SnSi<sub>4</sub>Ge<sub>2</sub>C in Cm, -3% biaxial strain in the (001) plane; r2SCAN meta-GGA; mean in-plane normal stress in the tension-positive convention: -4.722 GPa
Ca2GeTe2F2 in P-4m2; DFT (PBEsol); electron band mass: 1.65 m_0
RhCu2In in P4/mmm; r2SCAN meta-GGA; volume: 14.2 Å³ per atom
palladium(IV) oxide in P6<sub>3</sub>mc, +0.5% biaxial strain in the (0001) plane; r2SCAN+D3(BJ); ΔE vs. the undeformed cell: 0.624 meV atom⁻¹; mean in-plane normal stress in the tension-positive convention: 1.888 GPa
Pd4Al3 in Immm; PET-OMat-S (machine-learned potential) (remark: without LO-TO splitting); highest phonon wavenumber at q = 0 (without LO–TO splitting): 324 cm⁻¹
ScZn2 in P-62m; r2SCAN+SOC; ΔH<sub>f</sub>: -0.40 eV atom⁻¹
WMoLiCs<sub>3</sub>O<sub>8</sub> in P3m1; HSE06 hybrid DFT (remark: without LO-TO splitting); highest phonon wavenumber at q = 0 (without LO–TO splitting): 980 cm⁻¹
CoPt3 in C2/m, +3.6% biaxial strain in the (001) plane; mBEEF; calculated energy gap: 0.00 eV
Pd<sub>2</sub>PtSc in P4/mmm; r2SCAN meta-GGA; basal-plane ρλ: 13.40 10⁻¹⁶ Ω m²; out-of-plane (c-axis) ρλ product: 8.998 10⁻¹⁶ Ω m²
Sn<sub>2</sub>LiKBr<sub>6</sub> in R3; r2SCAN meta-GGA; softest optical mode frequency at q = 0 (negative if unstable): 29.36 cm⁻¹; relative permittivity ε<sub>r</sub> (electronic contribution, averaged over directions): 3.833; directionally averaged long-wavelength refractive index: 1.958
delta-gallium monoselenide in P6<sub>3</sub>mc; rVV10; volume: 25.7 Å³ per atom [experiment: volume = 24.41 Å³/atom (diffraction)]
EuGe2-type barium silicide; r2SCAN meta-GGA; density of states within about 0.4 eV of the Fermi energy: 0.281 states/eV per atom; Hill shear modulus: 42.25 GPa; Young's modulus (Voigt–Reuss–Hill average): 100.9 GPa; single-crystal elastic constant C11: 123.9 GPa; single-crystal elastic constant C12: 32.18 GPa; single-crystal elastic constant C13: 26.85 GPa
iridium diboride in Pmmn; r2SCAN meta-GGA; ΔH<sub>f</sub>: -0.12 eV atom⁻¹
Zr6CB5 in P4/mmm; r2SCAN meta-GGA; density: 5.859 g/cm^3; mean distance to the closest neighbouring atom: 2.404 angstrom; unit-cell edge length a: 3.449 angstrom; c: 14.61 angstrom; average of the 6 shortest interatomic distances from the B site: 2.445 angstrom
Cd2HgTe3 in P-4m2; DFT (PBEsol) (remark: without LO-TO splitting); highest phonon wavenumber at q = 0 (without LO–TO splitting): 156 cm⁻¹
ZrAu3 in I4/mmm; HSE06 hybrid DFT; density of states within about 0.2 eV of the Fermi energy: 0.462 states/eV per atom; average Fermi velocity: 6.298 10⁵ m/s
NiCa<sub>4</sub> in Pm-3m; MACE-MPA-0 (machine-learned potential); longitudinal sound velocity v<sub>l</sub> (polycrystalline): 4.428 km s⁻¹; S-wave velocity of the polycrystalline material: 2.516 km s⁻¹; Θ<sub>D</sub> (elastic): 254.2 K
Te<sub>4</sub>AsP<sub>3</sub>Se<sub>2</sub> in Cm; optPBE-vdW; calculated minimum vertical band gap: 0.521 eV
AlHf<sub>2</sub> in Amm2; WC; density of states within about 0.4 eV of the Fermi energy: 0.699 states/eV per atom
NbHfS<sub>2</sub>Te<sub>2</sub> in P3m1; rVV10; volume: 25.6 Å³ per atom
Mg3CdO4 in Cmmm; BEEF-vdW (remark: doubtful); hole eff. mass (directional harmonic avg.): 1.486 m_0
MgHgZnSe3 in P3m1, -2% biaxial strain in the (11-20) plane; Hartree-Fock; volume: 27.4 Å³ per atom
GeBi2SeTe3 in R3m, +3.6% biaxial strain in the (11-20) plane; r2SCAN+rVV10; unit-cell edge length a: 4.363 angstrom; c: 43.10 angstrom; density: 6.866 g/cm^3; mean distance to the closest neighbouring atom: 2.958 angstrom; d<sub>min</sub>(Ge–first shell): 2.820 angstrom; longest Ge bond length in the first coordination shell: 3.344 angstrom
Co2AlGe2 in P-3m1; SevenNet-l3i5 (machine-learned potential); Hill shear modulus: 44.21 GPa; Young's modulus (Voigt–Reuss–Hill average): 118.7 GPa; single-crystal elastic constant C11: 173.5 GPa; single-crystal elastic constant C12: 83.07 GPa; single-crystal elastic constant C13: 84.78 GPa; single-crystal elastic constant C33: 309.4 GPa
Sc<sub>2</sub>SrBaS<sub>6</sub> in Cm; MACE-MPA-0+D3(BJ) (machine-learned potential); Hill shear modulus: 21.83 GPa; Young's modulus (Voigt–Reuss–Hill average): 56.24 GPa; Poisson's ratio (Voigt–Reuss–Hill average): 0.288; longitudinal sound velocity v<sub>l</sub> (polycrystalline): 4.624 km s⁻¹; S-wave velocity of the polycrystalline material: 2.522 km s⁻¹; Θ<sub>D</sub> (elastic): 288.2 K
Al2InGaTe2SeS in Cm; rVV10; electron band mass: 0.21 m_0
ferroelectric LiTaO3 in R3c; HSEsol; calculated energy gap: 5.28 eV [experiment: band gap = 4.7 eV]
ZnMgO<sub>2</sub> in P4/mmm, +1.5% uniaxial strain along [110]; DFT-LDA; volume: 9.2 Å³ per atom
PdAuCuSn2 in P3m1; DFT (PBEsol); volume: 18.8 Å³ per atom
PtLaCa in Cmcm; DFT (PBEsol); K<sub>0</sub>: 42 GPa
Co<sub>6</sub>Ti<sub>4</sub>ScLu in I4/mmm, at 2.5 GPa; r2SCAN meta-GGA; softest optical mode frequency at q = 0 (negative if unstable): 97.08 cm⁻¹
manganous sulfide in Cmc2<sub>1</sub>; DFT (PBEsol); highest Γ-point phonon frequency of the simulation cell: 337.8 cm⁻¹; max. atomic spin moment m<sub>s</sub>: 3.804 μB [experiment: MnS (α, Fm-3m): ordered moment = 5 μB (for Mn, low temperature, neutron diffraction)]